formula & space group & case & method & remark & result & expt. \\
\hline
Pr₂C₃N₆ & C2/m & - & r2SCAN & - & volumetric mass density 4.19 g/cm3; energy relative to competing phases -322 meV atom⁻¹ & - \\
Au₃EuNaP₂ & R3̄m & - & r2SCAN & - & net magnetization 1.00 μB/atom & - \\
HfCoF₆ & P2₁/c & - & r²SCAN+U & - & bulk modulus K 12 GPa & - \\
Ru₂LaSrO₆ & I4/mmm & - & r2SCAN & - & max. atomic moment 0.88 μB; μ_0M_s 0.28 T; magnitude of the spin polarization at the Fermi level 100 %; energy of the lowest non-ferromagnetic order relative to the ferromagnetic state 15 meV per magnetic atom & - \\
MgRbBr₃ & P4/mbm & - & r2SCAN & - & volumetric mass density 3.85 g/cm3; energy relative to competing phases 24 meV atom⁻¹; E_coh per atom 3.11 eV atom⁻¹ & - \\
Nb3SeCl7 & P3m1 & - & r²SCAN+rVV10 & - & formation energy from the elements -1.62 eV atom⁻¹ & - \\
CuPS & Pnma & - & r2SCAN & - & atomic volume 17.3 A^3/atom & - \\
GaNaCs₂F₆ & C2/m & - & HSE06 & - & calculated energy band gap 7.76 eV & - \\
potarite (HgPd) & P4/mmm & - & r2SCAN & - & atomic volume 17.5 A^3/atom & volume 16.95 Å³/atom (diffraction) \\
SrLu2O4 & P2/m & - & r2SCAN & - & atomic volume 16.2 A^3/atom & - \\
ordered Ba₀.₅Sr₀.₅Te₂ & I422 & - & PBEsol & - & calculated lowest direct bandgap 1.15 eV & - \\
HfZnF₆ & P3̄1c & - & PBE & - & formation energy from the elements -3.21 eV atom⁻¹ & - \\
SmRhSn & P-62m & - & r2SCAN & 4f moments left out & net magnetization 0.00 μB/atom & - \\
NaNi3AlO5 & P2/m & - & r2SCAN & - & net magnetization 0.00 μB/atom & - \\
Na₄TeO₅ & I4 & start: HSE06 & G₀W₀@HSE06 & - & minimum direct G0W0 band gap (HSE06 starting point) 5.52 eV; excess of the smallest direct quasiparticle bandgap over the fundamental one in one-shot GW from HSE06 0.31 eV & - \\
ZrMgCu₂O₄ & P2/m & pair: Mg Zr & a learned potential, in random cells that it relaxed and DFT didn't & - & chemical ordering energy predicted by a machine learning interatomic potential 42 meV atom⁻¹ & - \\
CdTbLi₆ & P4/nmm & - & r2SCAN & 4f moments left out; the magnetic order is undecided & max. atomic moment 0.27 μB; μ_0M_s 0.04 T; magnitude of the spin polarization at the Fermi level 5 %; energy of the lowest non-ferromagnetic order relative to the ferromagnetic state -3 meV per magnetic atom & - \\
Co3Si2O5(OH)4 & P31m & double counting: following, kelvin: 600 & PBEsol+DMFT at 600 K, paramagnetic & - & PM-phase electronic gap within DMFT 3.8 eV; largest persistent on-site moment along one axis in the paramagnetic DMFT solution 2.9 μB; maximum root-mean-square z component of the instantaneous local moment in DMFT 2.90 μB & - \\
tetragonal ZrH₂ & - & - & r2SCAN & - & volumetric mass density 5.64 g/cm3; E_coh per atom 4.09 eV atom⁻¹; density of states at the Fermi level 0.184 per eV per atom & density 5.61 g/cm³ (fct), cohesive energy 4.19 eV per atom \\
Ni₂LaSbO₆ & P6₃/m & compare: mixture & RPBE & - & volume V from the Hammer–Hansen–Nørskov functional (RPBE) 14.04 A^3/atom; energy of formation E_f at the RPBE level -1.524 eV atom⁻¹; maximum atomic moment m_max at the RPBE level 1.53 μB & - \\
Sc3Ta5V16 & P-43m & - & r2SCAN & - & calculated energy band gap 0.00 eV & - \\
La2Os2I & P63/mmc & element: Os & PBEsol, harmonic & - & lowest Γ-point optical phonon frequency (PBEsol, negative if imaginary) 23 cm-1; PBEsol maximum zone-center phonon frequency without the nonanalytic term 140 cm-1; lowest phonon frequency at cell-doubling q-points (PBEsol, negative if imaginary) 15 cm-1; most negative imaginary-mode wavenumber calculated with the PBEsol functional (0 if none) 0 cm-1; maximum phonon frequency (PBEsol) 164 cm-1; centroid of the PBEsol phonon density of states 82 cm-1 & - \\
ordered CsSr₀.₅Ca₀.₅H₃ & Fm3̄m & - & G₀W₀@r²SCAN & - & calculated difference between the direct and fundamental G0W0 band gaps without excitonic effects 0.00 eV & - \\
Ti₂FeO₆ & P4̄2₁m & - & r²SCAN+U & - & atomic volume 10.3 A^3/atom & - \\